{"compound": "CsTlGe2Cl6", "space_group": "P4/mmm, #123", "method": "MACE-MPA-0 (machine-learned potential)", "formation energy [eV/atom]": -1.2}
{"compound": "YInAlN3", "space_group": "Imm2, #44", "system": "at 8 GPa", "method": "optB88-vdW", "calculated band gap [eV]": 1.6}
{"compound": "thallium tetrafluoroaluminate", "space_group": "P4/mmm, #123", "method": "AM05", "calculated band gap [eV]": 4.3}
{"compound": "ZrPtS4", "space_group": "P2/m, #10", "system": "on the lattice of TiPtS4", "method": "PBE+D3(BJ)", "mean distance to the nearest neighbour [Å]": 2.432, "mean distance from the Zr site to its 6 nearest neighbours [Å]": 2.526}
{"compound": "ordered In0.5Al0.5Se", "space_group": "Cm, #8", "system": "+2% uniaxial strain along [100], other dimensions held", "method": "GLLB-SC", "remark": "doubtful", "mean electron effective mass [m_e]": 0.32}
{"compound": "Pb2CoReO6", "space_group": "I4/m, #87", "method": "r2SCAN meta-GGA", "remark": "doubtful", "density of states within about 0.2 eV of the Fermi level [states/eV per atom]": 0.313, "spin polarisation near the Fermi level [%]": -98.22, "largest spin moment on one atom [μB]": 2.583}
{"compound": "PtNiCu6", "space_group": "P4/mmm, #123", "method": "DFT (PBEsol)", "lowest optical phonon at the zone centre (negative if imaginary) [cm⁻¹]": 108.0}
{"compound": "Tm3Ni6Ga2", "space_group": "Im-3m, #229", "method": "DFT (PBE)", "volume [Å³/atom]": 16}
{"compound": "AgCo2Sn", "space_group": "F-43m, #216", "method": "DFT (PBE)", "volume [Å³/atom]": 15}
{"compound": "MoSi7C8", "space_group": "R3m, #160", "system": "at 2 GPa", "method": "DFT (PBE)", "density of states within about 0.4 eV of the Fermi level [states/eV per atom]": 0.144}
{"compound": "RbFe2Bi2", "space_group": "I4/mmm, #139", "system": "spins ferromagnetic", "method": "DFT (PBEsol)", "volume [Å³/atom]": 24}
{"compound": "ordered Ta0.5Nb0.5WO4", "space_group": "Cmmm, #65", "method": "DFT-LDA", "formation energy [eV/atom]": -2.6}
{"compound": "cubic tungstia", "system": "+0.8% uniaxial strain along [001]", "method": "SevenNet-l3i5 (machine-learned potential)", "volume [Å³/atom]": 15, "experiment": "unstrained WO3 (P21/c): volume = 13.24 Å³/atom (diffraction)"}
{"compound": "Sn2Te3Se", "space_group": "R-3m", "method": "DFT (PBEsol)", "formation energy [eV/atom]": -0.1}
{"compound": "VPtS4", "space_group": "P2/m, #10", "system": "at 2 GPa", "method": "DFT-LDA", "net magnetic moment [μB/atom]": 0.2}
{"compound": "Ti3Pt3Ge2Si", "space_group": "C2221, #20", "method": "PET-MAD-S 1.6+D3(BJ) (machine-learned potential)", "shear modulus (Hill average) [GPa]": 68.80, "Young's modulus (Hill average) [GPa]": 181.8, "highest zone-centre vibration of the computed cell [cm⁻¹]": 356.7, "energy relative to the I-4m2 order [meV/atom]": -0.269}